Simulation summary

GGA-PBE gives TiWMoHfO8 [Pmmm, orthorhombic] (+2% biaxial strain parallel to (100), zero out-of-plane strain) a DOS spin polarization near E_F of 34.97 %, a maximum site-projected spin moment of 1.467 μ_B, a strain energy of 12.78 meV/atom and a half-trace of the in-plane stress tensor (compression negative) of 8.707 GPa.
r²SCAN gives Mg3SeTe2 [Imm2, orthorhombic] (under biaxial strain of +0.75% in the (010) plane) a minimum optical phonon frequency ω_min at the Γ point (imaginary modes negative) of 56.16 cm^-1.
PET-MAD-S 1.6 (machine-learned potential) predicts that Ta2CSi [R-3m, rhombohedral] has a volume per atom of 13.7 Å³/atom.
non-SCC DFTB (tight binding) predicts that SiO2 [Fd-3m] (-1% biaxial strain in the (110) plane) has a strain energy of 2.696 meV/atom and a half-trace of the in-plane stress tensor (compression negative) of -2.666 GPa.
GGA-PBEsol predicts that Cd4Mg2Se3Te3 [P3m1, trigonal] has a conduction-band effective mass of 0.09 m₀.
r²SCAN predicts that Cd4YPO4 [P4/mmm, tetragonal] (under biaxial strain of +1.6% in the (001) plane) has a volume per atom of 16.8 Å³/atom.
PBEsol+D3(BJ) gives InP (indium phosphide) (remark: without LO-TO splitting) a highest optical phonon frequency at Γ of 311 cm^-1. In the lab, it shows a highest zone-centre phonon of 308.2 cm⁻¹ (zincblende, 4.2 K, quoted from earlier work).
GGA-PBE predicts that SbNbO4 [Cmmm, orthorhombic] (remark: doubtful: it includes the strain energy of another functional's geometry) has a ΔE_f of -1.91 eV atom⁻¹.
GGA-PBEsol predicts that Si2CN4 [Aea2] (-2.4% biaxial strain in the (001) plane) has a volume per atom of 12.8 Å³/atom.
GGA-PBEsol predicts that BaSrTi2O6 [Amm2] (+1% biaxial strain in the (001) plane) has an a-axis lattice constant of 7.927 angstrom, a b-axis length of 5.637 angstrom, a unit-cell parameter c of 5.561 angstrom, a theoretical density of 5.569 g/cm³, a mean nearest-neighbor separation of 2.070 angstrom and a shortest bond length from Sr to its first coordination sphere of 2.669 angstrom.
mBJ gives the indium scandium oxide In3ScO6 [R3, rhombohedral] (lattice fixed to that of In3GaO6) (remark: doubtful) a directionally averaged hole effective mass (harmonic mean) of 2.381 m₀.
GGA-PBE predicts that a nanosheet of magnesium manganese chloride MgMnCl4 has a VBM depth below vacuum of 6.41 eV.
GGA-PBE predicts that WN (tungsten mononitride) [P63/mmc, hexagonal] has a volume per atom of 10.1 Å³/atom. As measured, WN (P-6m2) has a volume of 10.23 Å³/atom (diffraction).
GW (G₀W₀@LDA) predicts that BaHfS3 (barium hafnium sulfide) [P3m1, trigonal] has a theoretical energy band gap of 2.49 eV.
WC gives the aluminum tantalum niobium oxide Al2TaNbO8 [Cm, monoclinic] a volume per atom of 11.9 Å³/atom.
DFT-LDA predicts that AlGa5P5As [Cm, monoclinic] (under 0.5 GPa pressure) has a theoretical energy band gap of 0.50 eV.
GGA-PBEsol gives a nanosheet of AlCl3 (aluminum chloride) (both in-plane lattice constants changed by +2%) a strain energy of 4.993 meV/atom and a mean in-plane 2D stress (positive = tensile) of 1.006 N/m.
MACE-MPA-0+D3(BJ) (machine-learned potential) gives H2CdO2 [P-3m1] (-0.5% uniaxial strain along [0001]) (remark: without LO-TO splitting) a highest optical phonon frequency at Γ of 3713 cm^-1. In experiments on unstrained H2CdO2 (P-3m1), the highest zone-centre phonon is 3607 cm⁻¹ (powder, infrared absorption).
PBEsol+U gives Pb2SSe [P3m1, trigonal] a conduction-band effective mass of 0.27 m₀.
GGA-PBE gives the cadmium zinc oxide CdZn5O6 [Cm, monoclinic] (under biaxial strain of +0.8% in the (100) plane) a conduction-band effective mass of 0.10 m₀.
r²SCAN+D3(BJ) predicts that Mg2Cd2S3Te [P3m1, trigonal] has a theoretical energy band gap of 0.79 eV.
GGA-PBEsol gives Ta3WMo3 intermetallic [R3m, rhombohedral] (-2.25% biaxial strain parallel to (0001), zero out-of-plane strain) a strain energy of 32.22 meV/atom and a half-trace of the in-plane stress tensor (compression negative) of -14.46 GPa.
GGA-PBE predicts that the hafnium niobium titanium carbide Hf2NbTi2C5 [R3m, rhombohedral] (under biaxial strain of -1.5% in the (0001) plane) has an electronic density of states near the Fermi level (within about 0.2 eV) of 0.234 states/eV per atom, a strain energy of 9.222 meV/atom and a half-trace of the in-plane stress tensor (compression negative) of -8.756 GPa.
PBE0 predicts that the magnesium zinc sulfide MgZn4S5 [R3m, rhombohedral] (under uniaxial strain of -1.2% in the [11-20] direction) has a theoretical energy band gap of 4.13 eV.
GGA-PBE predicts that the gold scandium selenide AuScSe2 [P3m1, trigonal] (remark: doubtful: it relaxed to a cell whose proportions differ from the given one's by over 8%) has a volume per atom of 28.1 Å³/atom.
r²SCAN+rVV10 gives the vanadium tin telluride VSnTe4 [P-3m1, trigonal] a net magnetic moment μ of 0.27 μ_B/atom.
GGA-PBE predicts that AgZrTeSe [R3m, rhombohedral] has an electronic density of states near the Fermi level (within about 0.2 eV) of 0.585 states/eV per atom and a Fermi-surface average of v_F of 3.907 10⁵ m/s.
PET-OMat-S (machine-learned potential) predicts that Al2Na2SiGe [P4mm, tetragonal] has a B_0 of 38 GPa.
GGA-PBEsol predicts that ReK2Cl3Br3 [R3m, rhombohedral] (+3% shear deformation between [0001] and [1-100]) has a maximum site-projected spin moment of 2.324 μ_B.
HSE06@PBE predicts that Sn3GeSe4 [Pm, monoclinic] (+1% biaxial strain parallel to (001), zero out-of-plane strain) has a theoretical energy band gap of 1.07 eV.
r²SCAN+rVV10 predicts that AlPN2 [Pmma, orthorhombic] has an electronic density of states near the Fermi level (within about 0.2 eV) of 0.228 states/eV per atom.
SevenNet-l3i5 (machine-learned potential) predicts that Sr2Ag5Cd5 intermetallic [P-6m2, hexagonal] has a ΔE_f of -0.23 eV atom⁻¹.